Computed values

BaAuSn in P63/mmc by HSE06 -> cell volume per atom 32.6 Å3/atom
TaIr3 in P63/mmc by MACE-MPA-0 (machine-learned potential) -> cell volume per atom 15.1 Å3/atom; vs observed: TaIr3 (Pm-3m): volume = 14.70 Å³/atom (diffraction)
ZnIn2TiO6 in R3, uniaxial [0001] strain of -1.5% by SCAN+rVV10 -> cell volume per atom 11.4 Å3/atom
NbPt3 in Pm-3m, -0.5% biaxial strain parallel to (001) by CHGNet 0.3.0 (machine-learned potential) -> cell volume per atom 16.0 Å3/atom; vs observed: unstrained NbPt3 (P21/m): volume = 15.35 Å³/atom (diffraction)
Sr5Ca3Ru2N8 in P1 by r2SCAN -> cell volume per atom 16.9 Å3/atom
Pb4HgS3Se2 in I4mm by LDA -> cell volume per atom 24.6 Å3/atom
Bi2O2BrI in P4mm by rev-vdW-DF2 -> cell volume per atom 23.0 Å3/atom
Cs3Rb3ZnHg2Te3 in Imm2 by r2SCAN -> cell volume per atom 42.9 Å3/atom
Ag3AuAl4 in I4mm by r2SCAN -> cell volume per atom 16.5 Å3/atom
MgGaPd2 in Fm-3m by SevenNet-0 (machine-learned potential) -> cell volume per atom 15.4 Å3/atom
SrAl2Te4 in I422, -0.75% biaxial strain parallel to (001) by WC -> cell volume per atom 31.9 Å3/atom
Zr3Nb3C4 in C2 by PET-OMAD-S (machine-learned potential) -> cell volume per atom 13.8 Å3/atom
Ti2Ni in I4/mmm by PBEsol -> cell volume per atom 14.1 Å3/atom; vs observed: Ti2Ni (Fd-3m): volume = 15.11 Å³/atom (diffraction)
Sc4La3BiO12 in P1, +1% biaxial strain parallel to (001) by PBEsol -> cell volume per atom 13.4 Å3/atom
Ga3AlP3N in Pmm2 by r2SCAN -> cell volume per atom 17.5 Å3/atom
Au5Cu4 in I4/mmm by HSE06 (remark: doubtful: it relaxed to a cell whose proportions differ from the given one's by over 8%) -> cell volume per atom 15.2 Å3/atom
TaMoAs2 in Imm2, +1% biaxial strain parallel to (100) by PET-OMAD-S (machine-learned potential) -> cell volume per atom 16.6 Å3/atom
Mg2Ga2O5 in R3m by HSE06 -> cell volume per atom 10.9 Å3/atom
BaNiZnBr6 in P312 by LDA -> cell volume per atom 28.2 Å3/atom
CsRb3Ni2O4 in Amm2 by HSE06 -> cell volume per atom 24.2 Å3/atom
CdHgZn2Se4 in Cm, uniaxial [100] strain of -2% by r2SCAN -> cell volume per atom 25.6 Å3/atom
Li5PS in P4/mmm by vdW-DF-cx -> cell volume per atom 14.3 Å3/atom
B2 TiRu by PET-OMat-S (machine-learned potential) -> cell volume per atom 14.6 Å3/atom; vs observed: volume = 14.47 Å³/atom (diffraction)
Al2B3As3Sb2 in Imm2, at 16 GPa by r2SCAN (remark: doubtful: the k-mesh, or the interpolation on it, may be too coarse) -> cell volume per atom 16.6 Å3/atom